Within HSE06+D3, AgIn₃As₂Te₂ (C2) is found to have a volume of 29.8 Å³ per atom. CeAl₂Ge₂ (cerium aluminum germanide) (P-3m1) was studied in r²SCAN+rVV10, where its volume equals 21.8 Å³ per atom. Within r²SCAN, ThZnAsN (P4/nmm) (spin-restricted) is found to have a volume of 18.9 Å³ per atom. VIr₂Al₈ intermetallic (Immm) was studied in r²SCAN, where its volume equals 14.9 Å³ per atom. Ga₄GeAs₂S (I-42m) was studied in r²SCAN+rVV10, where its volume equals 22.2 Å³ per atom. WAlGe (P3212) was studied in r²SCAN+rVV10, where its volume equals 14.8 Å³ per atom. Er₂Ni₂₁B₆ (erbium nickel boride) (Fm-3m) was studied in r²SCAN, where its volume equals 10.1 Å³ per atom. Within r²SCAN+D4, LuAlO₃ perovskite is found to have a volume of 9.8 Å³ per atom. Within r²SCAN, HgCd₂Te₃ (mercury cadmium telluride) (P3m1) is found to have a volume of 35.3 Å³ per atom. SrZr₇VO₁₆ (strontium zirconium vanadium oxide) (P1) was studied in r²SCAN0, where its volume equals 12.4 Å³ per atom. Within r²SCAN, Zr₃N₄ (zirconium nitride) (Cmcm) is found to have a volume of 12.3 Å³ per atom. When Zr3N4 (I-43d) is measured, the volume is 10.94 Å³/atom (diffraction). Within rev-vdW-DF2, Ne63Li (Fm-3m) is found to have a volume of 23.9 Å³ per atom. Pt₄Zn₃Al intermetallic (I4/mmm) was studied in r²SCAN+rVV10, where its volume equals 14.1 Å³ per atom. Be2Si2As3P (C2) was studied in HSE06, where its volume equals 18.2 Å³ per atom. Within r²SCANh, MgZn7Ga16Ge8N32 (I-42m) is found to have a volume of 11.3 Å³ per atom. Within r²SCAN, Y4ScN4 (I4/m) is found to have a volume of 15.8 Å³ per atom.